DFT results

delafossite CuCoO2 (R-3m) / r2SCAN meta-GGA / V/N: 9.8 Å³ per atom [experimental value: volume = 10.05 Å³/atom (diffraction)]
CrNb12O10 (I4mm) / r2SCAN meta-GGA / V/N: 12.8 Å³ per atom